Simulation summary

[optPBE-vdW] InSn (P4/mmm), +2% uniaxial strain along [100]: theoretical E_g = 0.00 eV [experiment: unstrained InSn (phase not stated): band gap = 0 eV (a metal, no gap)]
[MACE-MPA-0 (machine-learned potential)] Y₂GaCu₃O₆ (yttrium gallium copper oxide) (C2/m, monoclinic): incompressibility = 116 GPa
[HSE06+D3(BJ)] Sb₂Se₂Te (R3m, rhombohedral), uniaxial [0001] strain of -2%: theoretical E_g = 0.35 eV
[rMS-RPBEl] Au3Zn (P-6m2): V/N = 16.4 Å³/atom [experiment: Au3Zn (Cmce): volume = 16.26 Å³/atom (diffraction)]